| formula | space group | system | method | result | lab value |
|---|---|---|---|---|---|
| 2H-silicon carbide | - | N substitutional on C (NC), 1-in-18 replacement | DFT (PBEsol) | theoretical widest gap in the density of states around EF 2.241 eV; theoretical E_LUMO − E_HOMO 0.000 eV | undoped SiC (2H, P63mc): band gap = 3.2 eV |
| rhombohedral chromium(III) chloride | - | neutral missing Cr atom (VCr), 32-atom simulation cell | HSEsol | theoretical widest gap in the density of states around EF 1.767 eV; theoretical E_LUMO − E_HOMO 0.915 eV; total spin magnetic moment of the cell 0.000 μ_B; maximum spin magnetic moment on a single atom 2.955 μ_B | undoped CrCl3 (R-3): optical gap = 1.76 eV (single crystal, low-temperature absorbance) |
| CsHClF | Ima2 | S substitutional on Cl (SCl), 1-in-8 replacement | HSE06@PBE | theoretical widest gap in the density of states around EF 2.881 eV; theoretical E_LUMO − E_HOMO 2.127 eV; total spin magnetic moment of the cell 1 μ_B; maximum spin magnetic moment on a single atom 0.425 μ_B | - |
| Pb2CdS2Se | P3m1 | neutral S-on-Se antisite (SSe), 24-atom simulation cell | DFT (PBE) | theoretical widest gap in the density of states around EF 0.730 eV; theoretical E_LUMO − E_HOMO 0.730 eV | - |
| ZrSnS4 | Pc | neutral Sn-on-Zr antisite (SnZr), 24-atom simulation cell | HSE06@PBE | theoretical widest gap in the density of states around EF 1.091 eV; theoretical E_LUMO − E_HOMO 1.091 eV | - |
| Li3OCl | Pm-3m | F substituting for O, 1 in 8 | hybrid DFT (HSE06) | theoretical widest gap in the density of states around EF 6.139 eV; theoretical E_LUMO − E_HOMO 0.000 eV | - |
| InAl3O6 | R3 | Ge substituting for Al (site 1 of 3), 1 in 12 | SCAN | theoretical widest gap in the density of states around EF 3.889 eV; theoretical E_LUMO − E_HOMO 0.000 eV | - |
| sodium nitrite (NaNO2) | Imm2 | C substitutional on O (CO), 1-in-16 replacement | DFT (r2SCAN) | theoretical widest gap in the density of states around EF 2.715 eV; theoretical E_LUMO − E_HOMO 2.715 eV | undoped NaNO2 (Imm2): optical gap = 3.14 eV (single crystal, 298 K, approximate, optical absorption edge) |
| LaYHf2O7 | Imma | neutral Hf-on-La antisite (HfLa), 44-atom simulation cell | DFT (r2SCAN) | theoretical widest gap in the density of states around EF 3.078 eV; theoretical E_LUMO − E_HOMO 0.000 eV | - |
| Zr3TiS5Se3 | P3m1 | - | hybrid DFT (HSE06) | theoretical widest gap in the density of states around EF 0.985 eV; theoretical E_LUMO − E_HOMO 0.985 eV | - |
| SiO2 | C2221 | neutral O vacancy (site 3 of 3), 36-atom cell | revPBE+D3(BJ) | theoretical widest gap in the density of states around EF 6.138 eV; theoretical E_LUMO − E_HOMO 6.138 eV | undoped SiO2 (amorphous, fused silica): band gap = 9.0 eV (298 K) |
| Cd4Zn2Se3Te3 | Cm | Al substitutional on Cd (AlCd) (site 4 of 4), doped with 25% aluminum | DFT (PBE) | theoretical widest gap in the density of states around EF 0.346 eV; theoretical E_LUMO − E_HOMO 0.000 eV | - |
| InAlO3 | R32 | neutral In-on-Al antisite (InAl), 40-atom simulation cell | DFT (PBEsol) | theoretical widest gap in the density of states around EF 2.392 eV; theoretical E_LUMO − E_HOMO 2.392 eV | - |
| cubic antiperovskite Sr3PbO | - | - | PBE0 | theoretical widest gap in the density of states around EF 0.851 eV; theoretical E_LUMO − E_HOMO 0.851 eV | - |
| Lu2CdS4 | Fd-3m | neutral Cd-on-S antisite, 28-atom cell | DFT-LDA | theoretical widest gap in the density of states around EF 1.182 eV; theoretical E_LUMO − E_HOMO 0.000 eV | undoped Lu2CdS4 (Fd-3m): band gap = 2.5 eV (powder, 300 K, optical) |
| Sn4Ge4Se7Te | Pm | neutral Te-on-Ge antisite (TeGe) (site 2 of 4), 32-atom simulation cell | HSE06@PBE | theoretical widest gap in the density of states around EF 0.535 eV; theoretical E_LUMO − E_HOMO 0.535 eV | - |